Compound	Symmetry	Case	Functional	Remark	Result	experimental value
ordered KCaCl2.5Br0.5	Cmmm	-	rev-vdW-DF2	-	formation energy -2.37 eV per atom	-
3C-silicon carbide	F-43m	-	PBEsol	-	energy relative to the Imm2 structure -604.2 meV/atom	-
TaWCo6	P-6m2	-	PET-OMat-S (machine-learned potential)	-	formation energy -0.17 eV per atom	-
Ru2 Ta1 Ti1	P4/mmm	-	PBEsol	without LO-TO splitting	highest zone-center phonon 279 cm⁻¹	-
O4 V1 W1	Pmma	-	PBE	-	volume 17.5 Å³ per atom	-
orthorhombic silicon diselenide	-	+1% (100) biaxial strain, out-of-plane dimension fixed	HSE06@PBE	-	computed band gap 2.65 eV	unstrained SiSe2 (phase not stated): band gap 2.4 eV
cubic palladium disulfide	-	-	revTPSS	-	computed band gap 0.00 eV	PdS2 (Pbca): band gap 0.7 eV
ordered MnPS1.5Se1.5	R3	+1% (0001) biaxial strain, out-of-plane dimension fixed	rev-vdW-DF2	-	largest spin moment on one atom 4.161 μB; energy relative to the unstrained cell 1.531 meV/atom; mean in-plane stress, positive in tension 1.232 GPa	unstrained MnPS1.5Se1.5 (alloy, layered rhombohedral, MnPSe3 type, R-3): ordered moment 4.37 μB (for Mn, 15 K, neutron magnetic PDF)
Ba1 O3 Sr2	P-3m1	P-3m1 ordering, 17% unlike pairs	PBEsol	-	density 5.509 g/cm³; mean distance to the nearest neighbour 2.618 Å; lattice constant a 3.707 Å; lattice constant c 18.27 Å	-
Ag1 Au2 In1	Amm2	-	r²SCAN	-	formation energy -0.14 eV per atom	-
Co1 Li8 Se6	P6_3cm	-	PBE	not the ground state	volume 20.7 Å³ per atom	-
tetragonal calcium titanate	-	-	GLLB-SC	doubtful	electron effective mass 0.98 electron masses	-